Calculated properties

Calculations on L12 FePt₃ (ε_[111] = -0.8%, uniaxial) with PBEsol+DMFT (remark: not the ground state) yield a largest persistent d-electron local moment in the paramagnet of 2.918 Bohr magnetons and a max. d-shell μ_inst of 3.056 Bohr magnetons. With PBEsol+DMFT, we obtain for BaNbN₂O₈ (No. 164) a calculated energy band gap of 0.00 eV. With hybrid DFT (HSE06), we obtain for body-centered cubic Y (external pressure of 2 GPa) a bulk elastic modulus of 44 GPa. In the lab, Y (P63/mmc) at ambient pressure shows a bulk modulus of 41.2 GPa (CRC Handbook value). Calculations on CdHgS₂ (No. 33) with hybrid DFT (HSE06) yield an electron band mass of 0.12 m₀.